Calculated properties

| formula | space group | case | measured | method | remark | net magnetic moment μ [μB/atom] |
|---|---|---|---|---|---|---|
| ZnRhF6 | R-3 | - | - | WC | - | 0.1 |
| Co₄WMoAl₆ | I4/mmm | - | - | r²SCAN | - | 0.2 |
| Ce2AuZnSi2 | P-6m2 | - | - | HSE | - | 0.5 |
| Mn₄Fe | I4/m | - | - | GGA-PBEsol | - | 0.0 |
| SrCuBr4 | I4/mcm | - | - | HSEsol | - | 0.2 |
| RuMnW₂ | Fm3̄m | - | - | HSE12 | doubtful: the cell isn't fully relaxed | 0.8 |
| B2 FeCo | - | -3% biaxial strain in the (111) plane, other dimensions held | unstrained FeCo (ordered CsCl type, Pm-3m): saturation moment per atom 2.5 μB (298 K, atomically ordered, approximate value) | r²SCAN | - | 2.4 |
| Ru₂DyP₂ | I4/mmm | - | - | PBEsol+SOC | - | 0.9 |
| AlNiCoNb | F4̄3m | at 4.5 GPa | - | HSE | - | 0.6 |
| W3Mn | Cmmm | - | - | r²SCAN | - | 0.6 |
| Rb2MoH4Br2 | I4/mmm | - | - | r2SCAN+rVV10 | - | 0.2 |
| pyrochlore V₂Lu₂O₇ | Fd3̄m | - | net moment 0.176 μB/atom (at 5 K, by magnetisation measurements, on a polycrystal) | r2SCAN-L | - | 0.2 |